DFT results

At the GGA-PBEsol level, a 2D slab of Bi4Sb4SeS3Te8 shows a ⟨dNN⟩ of 2.912 angstrom, a thickness d from the bottommost to the topmost atom of 7.342 angstrom, a cell length a of 8.354 angstrom, a mean separation ⟨d⟩ between selenium and its 3 closest neighbors of 2.862 angstrom and a mean separation ⟨d⟩ between sulfur and its 3 closest neighbors of 2.744 angstrom.

At the rev-vdW-DF2 level, a 2D slab of Sn3SSe5 (#8) (1 monolayer) (remark: doubtful) shows an ionisation energy of 6.16 eV.

At the GGA-PBEsol level, a (11-20)-oriented SnGeSeTe surface (#160) (film 8.3 angstroms in thickness) shows an E_surf of 0.32 J/m2.

According to DFT-LDA, BiCdO2Cl (#11) has an average volume per atom of 18.1 Å3/atom. Experiment gives BiCdO2Cl (P21/m) a volume of 18.65 Å³/atom (293 K, diffraction).

At the GGA-PBEsol level, a (001)-oriented Si-II surface (film 10.6 angstroms in thickness) shows a ⟨dNN⟩ of 2.436 angstrom, a separation of the film's two opposite outermost atomic planes of 9.265 angstrom and a separation of the closest pair of atoms of 2.425 angstrom.

At the DFT-LDA level, a (001)-oriented cubic ZrOS surface (film 5.7 angstroms in thickness) shows a theoretical bandgap of 2.20 eV.

At the PBEsol+D3(BJ) level, a neutral P interstitial in NaCdP (P63mc) (24-atom cell, from the pure elements) (remark: doubtful: it includes the strain energy of another functional's geometry) shows a formation enthalpy of 0.79 eV.

According to WC, SnMgSe2 (#123) (remark: doubtful: the cell and its end members may not have kept one structure) has a mixing energy relative to SnSe and MgSe in the Fm-3m structure of 81.54 meV/atom.